DFT results

1. Lu4Pd5In (space group P4/mmm): SevenNet-l3i5 (machine-learned potential) (remark: without LO-TO splitting) highest-frequency Γ mode without LO–TO splitting 133 cm-1
2. Ge1 O4 Zr1 (space group Cmmm): DFT-PBEsol (remark: without LO-TO splitting) highest-frequency Γ mode without LO–TO splitting 781 cm-1; vs expt.: Ge1 O4 Zr1 (I41/a): highest zone-centre phonon 802 cm⁻¹ (powder, Raman spectroscopy)
3. Hf3Pt2CoAl3 (space group P-62m): SevenNet-l3i5 (machine-learned potential) (remark: without LO-TO splitting) highest-frequency Γ mode without LO–TO splitting 305 cm-1
4. Au1 Cs2 P1 (space group Cmcm): SG4 (remark: without LO-TO splitting) highest-frequency Γ mode without LO–TO splitting 303 cm-1
5. Ag1 O5 P1 Zr1 (space group C2/c): MACE-MPA-0 (machine-learned potential) (remark: without LO-TO splitting) highest-frequency Γ mode without LO–TO splitting 1007 cm-1
6. CrGeF4 (space group C2/c): DFT-PBEsol (remark: not the ground state; without LO-TO splitting) highest-frequency Γ mode without LO–TO splitting 469 cm-1
7. SrNi2SiGe (space group I4mm): DFT-HSE06 (remark: without LO-TO splitting) highest-frequency Γ mode without LO–TO splitting 338 cm-1
8. Ni3 Pd2 Pt1 (space group R-3m): MACE-MPA-0 (machine-learned potential) (remark: without LO-TO splitting) highest-frequency Γ mode without LO–TO splitting 252 cm-1
9. Al2 In1 N4 Sc1 (space group P4/mmm): PET-MAD-S 1.6 (machine-learned potential) (remark: without LO-TO splitting) highest-frequency Γ mode without LO–TO splitting 677 cm-1
10. Ba1 Li2 O4 Sn1 (space group I-42m): DFT-PBEsol (remark: without LO-TO splitting) highest-frequency Γ mode without LO–TO splitting 615 cm-1
11. C15 CaPt<sub>2</sub>, keeping the CaRh<sub>2</sub> lattice: DFT-PBEsol (remark: without LO-TO splitting) highest-frequency Γ mode without LO–TO splitting 262 cm-1
12. Al3 Pt2 (space group P-3m1), -1.2% uniaxial deformation along [0001]: DFT-PBEsol (remark: without LO-TO splitting) highest-frequency Γ mode without LO–TO splitting 371 cm-1
13. Ga1 In3 P4 (space group Amm2), under biaxial strain of +0.75% in the (001) plane: PET-OMat-S (machine-learned potential) (remark: without LO-TO splitting) highest-frequency Γ mode without LO–TO splitting 321 cm-1
14. Fe6 In1 Sb1 (space group P4/mmm): DFT-PBEsol (remark: without LO-TO splitting) highest-frequency Γ mode without LO–TO splitting 266 cm-1
15. Pt3PdFe4 (space group P4mm): PET-OMat-S (machine-learned potential) (remark: without LO-TO splitting) highest-frequency Γ mode without LO–TO splitting 253 cm-1
16. CuPt-ordered Ga<sub>2</sub>PAs (space group R3m): DFT-r2SCAN (remark: without LO-TO splitting) highest-frequency Γ mode without LO–TO splitting 357 cm-1